How well do first-principles methods describe DyMn6Sn6 (P6/mmm)?

Lattice constant c. Experiment gives 9.013 Å. Calculations give 8.983 Å with PBE.

Lattice constant a. In the lab it is 5.529 Å. Calculations give 5.451 Å with PBE.